formula	symmetry	system	functional	remark	result	expt.
NbS2	R-3m, no. 166	(0001) plane strained biaxially by -1.5%, remaining dimensions unchanged	TASK	-	density of states within about 0.2 eV of the Fermi level 0.534 states/eV per atom; mean Fermi velocity 4.882 10⁵ m/s	-
orthorhombic NiGe	Pnma	+3% uniaxial strain along [010], other dimensions held	r²SCAN	-	resistivity at 300 K 12.3 μΩ cm	NiGe (Pnma): resistivity = 13.5 μΩ cm (film, 73 nm, 295 K)
InRhHf4	P4/mmm, no. 123	-	LDA	-	energy of formation -0.42 eV per atom	-
SnGe4Pb	Imm2, no. 44	pressurized to 3 GPa	optB88-vdW	-	volume 27.7 Å³ per atom	-
Ca3Ga2O6	I4/mmm	-	GGA-PBEsol	-	static permittivity 63.2	-
TiHf2SSe5	P3m1, no. 156	-	HSE06+D3(BJ)	-	energy of formation -1.50 eV per atom	-
Rh2Ni2Mg3In	Fmmm	-	GGA-PBEsol	-	volume 14.5 Å³ per atom	-
Ti3S2Se4	P-3m1, no. 164	-	rVV10	without LO-TO splitting	top optical phonon 344 cm⁻¹	-
Au4Ge4BiSb3	P3m1	-	rev-vdW-DF2	doubtful: it includes the strain energy of another functional's geometry	energy of formation 0.06 eV per atom	-
GaNaP2Se3S3	P1, no. 1	-	HSE06+D3	-	density 3.502 g/cm³; mean distance to the nearest neighbour 2.205 Å; lattice constant a 6.246 Å; lattice constant b 6.280 Å; lattice constant c 7.026 Å; mean distance from the Ga site to its 6 nearest neighbours 2.565 Å	-
ZnAg6	C2/m, no. 12	-	r2SCAN+SOC	-	density of states within about 0.2 eV of the Fermi level 0.268 states/eV per atom	-
Sr2LaTaO6	R-3	on the lattice of Ba2LaTaO6	B3LYP	-	calculated smallest direct gap 5.675 eV	-
Al3In2P4Sb	R3m, no. 160	(11-20) biaxial strain, ε = +1%	r²SCAN	-	lowest optical phonon at the zone centre (negative if imaginary) 44.00 cm⁻¹	-
Sc3AsS2	P-3m1	-	r²SCAN	-	resistivity times mean free path, ρλ (along c) 16.20 10⁻¹⁶ Ω m²	-
AuPtCaSr	F-43m, no. 216	-	r²SCAN	-	lattice constant a 7.280 Å; density 8.949 g/cm³; mean distance to the nearest neighbour 3.152 Å	-
AuRuLa4	Cmmm, no. 65	-	GGA-PBEsol	without LO-TO splitting	top optical phonon 149 cm⁻¹	-
Nb4N2SnS	P-6m2, no. 187	-	MS2	-	volume 14.7 Å³ per atom	-
anticotunnite Li2O	-	-	r2SCAN+D3(BJ)-ATM	-	calculated smallest direct gap 6.788 eV	-
Mg5ZnO6	R32	-0.5% biaxial strain in the (0001) plane	WC	-	calculated smallest direct gap 2.756 eV	-
ZnNiAuLa	R3m, no. 160	-	PET-OMat-S (machine-learned potential)	without LO-TO splitting	top optical phonon 189 cm⁻¹	-
AgHg2GaSeS3	Cm	-	PET-OMAD-S (machine-learned potential)	-	bulk modulus 59 GPa	-
Ga2Al2PBi3	P3m1	-	PET-MAD-S 1.6 (machine-learned potential)	-	bulk modulus 49 GPa	-
Sr2Si3GeO10	P-1, no. 2	-	rigid-ion Morse (force field)	-	volume 11.5 Å³ per atom	-
TlGaCu2S4	I-42m, no. 121	-	MACE-MPA-0 (machine-learned potential)	-	lowest optical phonon at the zone centre (negative if imaginary) 62.20 cm⁻¹	-
ordered Sr0.5Ca0.5F	R-3m, no. 166	-	r²SCAN	-	lowest optical phonon at the zone centre (negative if imaginary) 118.8 cm⁻¹	-
C15 Cr2Nb	-	(001) biaxial strain, ε = +1.5%	HISS	-	density of states within about 0.2 eV of the Fermi level 0.408 states/eV per atom; energy relative to the unstrained cell -15.81 meV/atom; mean in-plane stress, positive in tension -18.15 GPa	-
InGa3P3As	R3m	-1.5% biaxial strain in the (0001) plane	r²SCAN	-	lowest optical phonon at the zone centre (negative if imaginary) 44.97 cm⁻¹	-
CdMg3Ba2Ge4	C222, no. 21	-	r²SCAN	-	bulk modulus 49 GPa	-
In3AgP2Se2	P-4m2, no. 115	-	r²SCAN	-	energy of formation -0.45 eV per atom	-
AlGa3InAs2Sb3	Cm, no. 8	pressurized to 3 GPa	PET-MAD-S 1.6 (machine-learned potential)	without LO-TO splitting	top optical phonon 348 cm⁻¹	-
CoB	Pnma, no. 62	(001) biaxial strain, ε = -0.8%	HLE17	-	density of states within about 0.2 eV of the Fermi level 0.186 states/eV per atom	-
AlAgTe2	P3m1, no. 156	-	r²SCAN	doubtful	static permittivity 28.2	-